{"formula": "layered LiRhO2", "case": "Na(Li) center, 1 in every 13 substituted", "xc": "DFT-HSE06", "calculated widest gap near the Fermi level [eV]": 3.339, "calculated gap between filled and empty levels [eV]": 3.339}
{"formula": "CaTlI3", "case": "Pb(Tl) center in a sheet, 1 in every 6 substituted", "xc": "HSE12", "calculated widest gap near the Fermi level [eV]": 2.185, "calculated gap between filled and empty levels [eV]": 1.918, "net spin moment of the cell [μB]": 1, "largest spin moment on one atom [μB]": 0.460}
{"formula": "BaYCuTe3", "sg": "Cmcm", "case": "Zn substituting for Cu, 16.7% Zn", "xc": "DFT-PBEsol", "calculated widest gap near the Fermi level [eV]": 0.429, "calculated gap between filled and empty levels [eV]": 0.000}
{"formula": "monoclinic GaAlO3", "sg": "Cm", "xc": "HLE16", "calculated widest gap near the Fermi level [eV]": 4.062, "calculated gap between filled and empty levels [eV]": 4.062, "experimental value": "GaAlO3 (alloy, R-3c): band gap 6.45 eV (film, XPS energy-loss onset)"}
{"formula": "ThSe2Cl2", "sg": "C2/m", "case": "Br substituting for Cl, 1 in 12", "xc": "HISS", "calculated widest gap near the Fermi level [eV]": 2.398, "calculated gap between filled and empty levels [eV]": 2.398}
{"formula": "triclinic Pb2Cd5Te7", "sg": "P1", "case": "neutral V(Te) center (site 7 of 7), 28-atom supercell", "xc": "TM", "calculated widest gap near the Fermi level [eV]": 1.083, "calculated gap between filled and empty levels [eV]": 1.083}
{"formula": "orthorhombic BaCu3O4", "sg": "Cmmm", "case": "As(Cu) center (site 2 of 2), 1 in every 12 substituted", "xc": "DFT-r2SCAN", "remark": "doubtful: the moment doesn't fit the electron count, so bands are partly filled on this k-mesh", "calculated widest gap near the Fermi level [eV]": 0.405, "calculated gap between filled and empty levels [eV]": 0.000}
{"formula": "tetragonal Ag2MnSnS4", "sg": "I-42m", "case": "Co(Ag) center, 1 in every 8 substituted", "xc": "DFT-HSE06", "calculated widest gap near the Fermi level [eV]": 0.423, "calculated gap between filled and empty levels [eV]": 0.306, "net spin moment of the cell [μB]": 22, "largest spin moment on one atom [μB]": 4.453, "experimental value": "undoped Ag2MnSnS4 (monoclinic): band gap 2.0 eV"}
{"formula": "rhombohedral double perovskite Ba2BiTaO6", "xc": "DFT-HSE06", "calculated widest gap near the Fermi level [eV]": 3.618, "calculated gap between filled and empty levels [eV]": 3.618, "experimental value": "Ba2BiTaO6 (R-3): band gap 3.2 eV (film, 40 nm, optical absorption)"}
{"formula": "zircon-type bismuth vanadate", "case": "Hf(V) center, doped with 25% hafnium", "xc": "PBEsol+U", "calculated widest gap near the Fermi level [eV]": 2.266, "calculated gap between filled and empty levels [eV]": 0.000}
{"formula": "trigonal Ge2Si", "sg": "P31m", "xc": "B3PW91", "calculated widest gap near the Fermi level [eV]": 1.345, "calculated gap between filled and empty levels [eV]": 1.345}
{"formula": "tetragonal Rb2MgMnF6", "sg": "P4/mmm", "case": "neutral Rb(i) center, 30-atom supercell", "xc": "DFT-HSE06", "remark": "not the ground state", "calculated widest gap near the Fermi level [eV]": 3.905, "calculated gap between filled and empty levels [eV]": 0.338, "net spin moment of the cell [μB]": 14, "largest spin moment on one atom [μB]": 4.419}
{"formula": "tetragonal Li2O (lithium oxide)", "sg": "P42/mnm", "case": "N(O) center, 1 in every 8 substituted", "xc": "WC", "remark": "doubtful", "calculated widest gap near the Fermi level [eV]": 1.966, "experimental value": "undoped Li2O (Fm-3m): band gap 8.0 eV (single crystal)"}
{"formula": "monoclinic GaAlBAs3", "sg": "Cm", "case": "neutral B(i) center, 36-atom supercell", "xc": "DFT-PBEsol", "calculated widest gap near the Fermi level [eV]": 0.690, "calculated gap between filled and empty levels [eV]": 0.000}
{"formula": "hexagonal YGaO3", "sg": "P63cm", "case": "Cd(Ga) center, 1 in every 6 substituted", "xc": "rVV10", "calculated widest gap near the Fermi level [eV]": 2.640, "calculated gap between filled and empty levels [eV]": 0.186}
{"formula": "monoclinic NiC2O4 (nickel oxalate)", "sg": "P21/c", "case": "Cu(Ni) center, 1 in every 4 substituted", "xc": "MS1", "remark": "not the ground state", "calculated widest gap near the Fermi level [eV]": 1.009, "calculated gap between filled and empty levels [eV]": 1.009}